B2Ir2K (I4/mmm, #139)
functional: r²SCAN
E_form: -0.34 eV atom⁻¹

Al4Ge3O12 (P2/m, #10)
functional: r²SCAN
net magnetization: 0.00 μB/atom

I-Cu2S4W
functional: an optimally tuned hybrid with spin-orbit coupling
theoretical energy band gap: 2.56 eV
measured: optical gap 2.1 eV (roughly, at an unstated temperature, by diffuse reflectance, on a powder)

ScH2Br (P21/c)
functional: r2SCAN+rVV10, harmonic
r2SCAN frequency of the lowest optical mode at Γ (negative values denote imaginary frequencies): 53 1/cm
max. phonon frequency at q = 0 (r2SCAN, without NAC): 1473 1/cm
minimum r2SCAN phonon frequency at cell-doubling zone-boundary points (negative if imaginary): 17 1/cm
frequency of the most unstable phonon mode from r2SCAN (negative, or 0 if all modes are stable): 0 1/cm
r²SCAN maximum phonon frequency ω_max: 1473 1/cm
r²SCAN mean phonon frequency: 645 1/cm

BrLuO4W (P4/nmm, #129)
functional: r²SCAN
theoretical minimum direct band gap: 4.27 eV

HfO6Pb2 (Pbcn, #60)
functional: r²SCAN
remark: no self-trapped carrier was found
electron self-trapping energy: 0.00 eV

CuGe2Zr(112) surface (P4/nmm, #129)
functional: r²SCAN
WF: 4.46 eV

AsMoNa (R-3, #148)
functional: r2SCAN+rVV10
volume per atom: 21.1 Å^3/atom

La3STe3(11-20) surface (R3c, #161)
functional: r2SCAN+rVV10
WF: 3.78 eV

orthorhombic MnP
functional: r²SCAN
volume per atom: 12.3 Å^3/atom
measured: volume 12.34 Å³/atom (diffraction)

Nd2O7Ti2 pyrochlore, neutral V_O center
functional: r²SCAN
remark: 4f moments left out
total magnetic moment change ΔM upon vacancy formation: 0.00 μ_B

GdHg30LiS24Se8 (Cm, #8)
functional: r2SCAN+rVV10
volume per atom: 26.4 Å^3/atom

Cu2MnNSr2 (Cmmm, #65)
functional: r²SCAN
crystal density: 5.17 g cm⁻³
E_hull (compound itself excluded from the hull): 110 meV atom⁻¹
cohesive energy of the solid: 3.52 eV atom⁻¹
density of states at the Fermi level: 0.23 per eV per atom

V5Ni2Ru (P4/mmm)
functional: r²SCAN
shear modulus: 78 GPa
E-modulus: 208 GPa

Mg3Pd6Ga2Bi (I4/mmm)
functional: r²SCAN
net magnetization: 0.00 μB/atom

N3V3YZr2 (Pmm2, #25), H_i center
functional: r²SCAN
H–host binding energy for a single guest atom: 0.93 eV
ΔV_rel(H_i): -0.3 Å^3
difference in total cell magnetic moment (with minus without one interstitial H atom): 0.19 μ_B